DFT results

Q: What does the study of a defect (r²SCAN, against HSE06's band edges) give for the $\mathrm{H_{i}}$ defect in Ag$_3$InF$_6$ (P2$_1$/c, No. 14)?
A: The formation energy of interstitial H⁺ with the Fermi level at the valence band maximum is -1.23 eV and the ΔH$_f$ of the defect at E$_F$ = E$_{VBM}$ + E$_g$/2 in its most favorable growth limit is 0.91 eV.

Q: What does HSE06+D3 give for LiBiO$_2$ (P4/nmm, No. 129)?
A: The volume per atom is 13.3 Å³/atom.
In the lab, LiBiO2 (Ibam) shows a volume of 14.51 Å³/atom (diffraction).

Task: estimate the r²SCAN+rVV10 result for YCl (R-3m) (remark: the magnetic order is undecided).
Answer: net spin moment 0.42 μB per atom

Task: estimate the r2SCAN meta-GGA result for CsInMo$_2$O$_8$ (P$\bar{3}$m1, No. 164).
Answer: formation enthalpy -2.15 eV/atom

Q: What does band alignment (HSE06, as a correction to r²SCAN+rVV10) give for the (111) surface of vacancy-ordered double perovskite Cs2PdBr6 (Fm-3m) (against: TiO2)?
A: The ΔE$_c$ vs rutile TiO$_2$ (HSE06, most stable face) is -0.35 eV, the HSE06 hole injection barrier from rutile TiO$_2$ is -1.56 eV and the HSE06 barrier height min(Φ$_e$, Φ$_h$) from TiO$_2$ (rutile) is -1.56 eV.

Task: estimate the VASP (PBEsol with hybrid band edges) result for tantalum-doped WS$_2$ containing 20 mol% MoS$_2$, with a dopant concentration of 10^20.56 cm⁻³, after growth in 10^−4 bar of hydrogen at 1100 °C and anion share 0.6 followed by annealing at 675 °C (remark: hydrogen from H2 or its compound with the anion, whichever gives it the lower chemical potential; in holes, at the solubility limit).
Answer: log₁₀(doping limit/cm⁻³) 20.58

Q: What does r2SCAN meta-GGA give for ZrAgAu (I4mm, No. 107) (remark: the magnetic order is undecided)?
A: The maximum local magnetic moment is 0.23 μB, the net magnetization is 0.08 T, the magnitude of the spin polarization at the Fermi level is 33 % and the energy of the lowest non-ferromagnetic order relative to the ferromagnetic state is -1 meV per magnetic atom.

Q: What does HSE06 hybrid DFT give for ordered Ga$_{1.5}$Al$_{0.5}$O$_3$ (Cm, No. 8)?
A: The calculated E$_g$ (direct) is 4.61 eV and the calculated SOC-corrected band gap is 4.56 eV.
In the lab, Ga1.5Al0.5O3 (alloy, monoclinic beta, C2/m) shows a band gap of 5.15 eV (film, XPS energy loss onset).